[HISS] NaAg2AsO4 (space group I-42m), (100) face, 4.9 Å thick film: computed band gap = 3.2 eV
[r2SCAN+D3(BJ)] Ga5N2As2Sb (space group R3m), (11-20) face, 5.6 Å thick film: computed band gap = 0.7 eV
[DFT-PBEsol] GaAs (gallium arsenide) (space group P42/mnm): computed band gap = 0.5 eV; vs measured: GaAs (zincblende, F-43m): band gap = 1.42 eV (300 K, spectroscopic ellipsometry)
[DFT-PBEsol] BaPt3As (space group Cmcm): computed band gap = 0.0 eV